Computed values

r2SCAN gives α-Si3N4 an E_form of -1.3 eV atom⁻¹. In the lab, it shows a formation enthalpy of -828.7 kJ/mol (powder, 298.15 K, fluorine combustion calorimetry).

r2SCAN predicts that the (110) AlTiAu2 surface (Fm-3m) (AlTiAu2 termination above AlTiAu2) has an outward relaxation of surface Au atoms relative to the slab center of 0.02 angstrom, an outward relaxation of surface Ti atoms relative to the slab center of -0.07 angstrom and an outward relaxation of surface Al atoms relative to the slab center of -0.08 angstrom.

r2SCAN+rVV10 gives the (131) surface of La6As5Te (C2/m) (ending in La6As5Te over La) an outward relaxation of surface As atoms relative to the slab center of -0.03 angstrom and an outward relaxation of surface Te atoms relative to the slab center of 0.27 angstrom.

r2SCAN+rVV10 predicts that the (021) surface of Sr2HfS4 (Pbam) (ending in half a plane of S over half a plane of S and Sr) has a γ_surf of 0.7 J m-2.

HSE06 predicts that the (100) MoNaSbO5 surface (P21/c) (Sb termination above O, from the bulk band edges) has an electron affinity of 1.8 eV.

r2SCAN predicts that the (10-11) PtBa4O6 surface (R-3c) (Ba termination above O, from the bulk band edges) has an electron affinity of 1.2 eV.

HSE06 gives interstitial Al (Al_{i}) in monoclinic Al2Y4O9 a (3+/+) transition level above the valence band of 4.23 eV and a (3+/+) transition level below the conduction band of 1.81 eV.

r2SCAN with HSE06 band edges predicts that B replacing N (BN) in Si2ON2 (Cmc21) (remark: further charges may be stable) has a number of unpaired electrons in the -2 charge state of 0.00.

r2SCAN with HSE06 band edges gives Pb replacing Bi (PbBi) in rooseveltite (BiAsO4) (in the growth that favours it most) (remark: further charges may be stable) a formation energy ΔEf with the Fermi level at the center of the bandgap of 0.20 eV.

r2SCAN with HSE06 band edges predicts that O vacancy in YZnPO (R-3m) (remark: further charges may be stable) has a (2+/+) double donor level above the valence band of 0.33 eV, a (2+/+) double donor level below the conduction band of 1.72 eV, a (+/0) donor level above the valence band of 0.96 eV and a (+/0) donor level below the conduction band of 1.09 eV.

r2SCAN with HSE06 band edges predicts that a missing Ga atom (VGa) in Ga4As3P (P-43m) (in the growth that favours it most) has a formation energy E_f of the defect with charge +3 for a Fermi level at the top of the valence band of 2.31 eV, a formation energy E_f of the defect with charge +2 for a Fermi level at the top of the valence band of 2.69 eV, a formation energy E_f of the defect with charge +1 for a Fermi level at the top of the valence band of 2.71 eV, a formation energy E_f of the defect with charge 0 for a Fermi level at the top of the valence band of 3.49 eV, a formation energy E_f of the defect with charge -1 for a Fermi level at the top of the valence band of 3.64 eV and a formation energy E_f of the defect with charge -2 for a Fermi level at the top of the valence band of 4.15 eV.

r2SCAN gives a chemically disordered alloy of Sc0.5Y0.5B12 (Fm-3m) an E_form of -0.2 eV atom⁻¹.

r2SCAN+rVV10 predicts that the (112) LiNO3·3H2O surface (Cmcm) (O (out of NO3H) termination above H, NO2H (out of NO3H) and H) has an occupied surface-state energy relative to the VBM of 0.25 eV and an isotropic part of the surface stress tensor (positive for tension) of 0.2 N/m.

r2SCAN predicts that the (001) Fe2CaSi2 surface (I4/mmm) (a half-occupied layer of Ca termination above Si) has a γ_surf of 1.4 J m-2.

HSE06 predicts that the (311) ZnGd2O4 surface (C2/m) (Gd2ZnO termination above 3 O, from the bulk band edges) has an electron affinity of 1.2 eV.

r2SCAN gives Ba2LaFe3O9 (P-3m1) a volume of 12 Å³ per atom.

r2SCAN predicts that the (001) MnLaSiN surface (P4/nmm) (N termination above La) has an outward relaxation of surface N atoms relative to the slab center of -0.03 angstrom.

r2SCAN predicts that the (10-10) surface of FeTi3S6 (P-31c) (ending in half a plane of Fe2S4 over Ti3S4) has an outward relaxation of surface Fe atoms relative to the slab center of -0.62 angstrom.

r2SCAN predicts that the (10-11) Pt5Ca surface (P6/mmm) (Pt termination above Pt and CaPt2) has a WF of 4.9 eV.

r2SCAN gives a dilute Ga impurity in MnP-type PdGe (remark: it replaces Ge) a ΔH_sol at saturation of -0.07 eV and a volume change of -1.4 Å³ per solute atom.

r2SCAN with HSE06 band edges gives Sm on Na's site in Na2UF8 (I4/mmm) (remark: further charges may be stable) a number of unpaired non-4f electrons (q = +2) of 0.00, a number of unpaired non-4f electrons (q = +1) of 1 and a number of unpaired non-4f electrons (q = 0) of 2.

CCSD(T) embedded in RPA+ gives interstitial B diffusion in bixbyite Y2O3 (+3 charge state) (remark: this method missed its lab check) a migration energy barrier for 3D percolation of 2.28 eV.

HSE06 gives Mg on Sc's site in thortveitite (Sc2Si2O7) (C2/m) (remark: further charges may be stable) a (0/-) acceptor level above the valence band of 0.88 eV and a (0/-) acceptor level below the conduction band of 5.51 eV.

HSE06 predicts that the (110) surface of alpha-SrSiO3 (C2/c) (ending in half a plane of Sr over O, from the bulk band edges) has an electron affinity of 0.5 eV.